Calculated properties

Crystal & Symmetry & Functional & Atomic volume [A^3/atom] & lab value \\
\hline
simple cubic Sb & - & r2SCAN+D4 & 29.0 & volume = 31.55 Å³/atom (diffraction) \\
cubic Ba3 La2 O12 Si3 & #230 & r2SCAN & 15.4 & - \\
Cu6PtO8 & C2/m & HSE06 & 12.3 & - \\
Mg25Te2S23 & Immm & r2SCAN & 18.3 & - \\
triclinic As12 H14 Mn13 O38 & #2 & r2SCAN+U+rVV10 & 13.9 & - \\
monoclinic Sb2 Te20 Tm11 & #10 & r2SCAN+rVV10 & 33.4 & - \\
tetragonal intermetallic InBi & #129 & r2SCAN+rVV10 & 30.5 & volume = 29.88 Å³/atom (diffraction) \\
orthorhombic B8 Bi1 Hf4 Pb1 Ta2 & #44 & r2SCAN & 13.9 & - \\
AgInF6 & R-3 & r2SCAN+rVV10 & 13.4 & - \\
orthorhombic Rh$_2$TaVO$_8$ (rhodium tantalum vanadium oxide) & #44 & r2SCAN+rVV10 & 10.6 & - \\
orthorhombic S4 Si1 W1 & #29 & HSE06+D3 & 22.0 & - \\
tetragonal Mg$_2$HgCdS$_4$ (magnesium mercury cadmium sulfide) & #121 & r2SCAN & 24.1 & - \\
monoclinic K1 N6 P1 Si2 Sr2 & #14 & r2SCAN & 13.9 & - \\
orthorhombic Ge1 O4 Ti1 & #65 & r2SCAN & 9.9 & - \\
tetragonal Ac$_4$Al$_3$CrO$_{12}$ (actinium aluminum chromium oxide) & #123 & r2SCAN & 11.7 & - \\
tetragonal Hf3 O16 Si4 Sn1 & #115 & r2SCAN & 10.7 & - \\
monoclinic In1 Mn1 O8 P2 & #12 & r2SCAN+U & 11.5 & - \\
tetragonal Ag1 Ba1 Na1 O4 Si1 & #82 & r2SCAN & 14.4 & - \\
triclinic K$_8$HC$_{15}$O(OH)$_7$ & #2 & r2SCAN+rVV10 & 12.2 & - \\
B2AsP & P-4m2 & r2SCAN+rVV10 & 12.6 & - \\
rhombohedral Tl$_3$Mg$_2$Nb$_3$O$_{14}$ (thallium magnesium niobium oxide) & #166 & r2SCAN & 12.5 & - \\
orthorhombic Bi1 H1 O6 Se2 & #36 & r2SCAN+D4 & 16.7 & - \\
triclinic H1 Na2 P3 & #2 & r2SCAN & 20.3 & - \\
monoclinic NiTi$_8$O$_{18}$ (nickel titanium oxide) & #12 & r2SCAN & 11.2 & - \\